## Tb11Ni4In9 [Cmmm]
GGA-PBE results
heat of formation: -0.5 eV/atom

## GaZn$_4$InOs$_2$ [No. 166]
GGA-PBE results
heat of formation: 0.4 eV/atom

## GeSb2S4 [R-3m]
LDA results
remark: doubtful: it includes the strain energy of another functional's geometry
heat of formation: -0.2 eV/atom

## FeTl$_2$F$_5$ [No. 15]
PBE+U results
heat of formation: -2.4 eV/atom

## Al$_2$CuCo$_2$ [No. 139]
LDA results
remark: doubtful: it includes the strain energy of another functional's geometry
heat of formation: -0.2 eV/atom

## NaAsNF [No. 160]
PET-MAD-S 1.6 (machine-learned potential) results
heat of formation: -1.0 eV/atom

## BiAsSeTe$_2$ [No. 160]
PET-MAD-S 1.6+D3(BJ) (machine-learned potential) results
heat of formation: -0.2 eV/atom

## Al2MnAg [P4/mmm]
PET-OMat-S (machine-learned potential) results
heat of formation: -0.2 eV/atom

## ordered Mg$_{0.5}$Zn$_{0.5}$O [No. 166]
LDA results
heat of formation: -2.4 eV/atom

## GeBi$_2$Te$_4$ [No. 160]
PET-MAD-S 1.6 (machine-learned potential) results
remark: doubtful: it includes the strain energy of another functional's geometry
heat of formation: -0.2 eV/atom
measured: GeBi2Te4 (R-3m): formation enthalpy = -149.8 kJ/mol (powder, 298 K, EMF of concentration cells)

## ordered Cd$_{0.25}$Zn$_{0.75}$O [No. 156]
GGA-PBEsol results
heat of formation: -1.3 eV/atom

## Mg3ZnO4 [Imm2]
GGA-PBE results
heat of formation: -2.4 eV/atom

## GaAl3P4 [Cm]
PET-MAD-S 1.6 (machine-learned potential) results
heat of formation: -0.7 eV/atom

## D023-Ga$_3$Zr
GGA-PBEsol results
heat of formation: -0.6 eV/atom

## PZT 50/50 [No. 107]
GGA-PBE results
remark: doubtful: it includes the strain energy of another functional's geometry
heat of formation: -2.4 eV/atom

## MgCs$_3$Br$_5$ [No. 140]
r²SCAN results
heat of formation: -2.1 eV/atom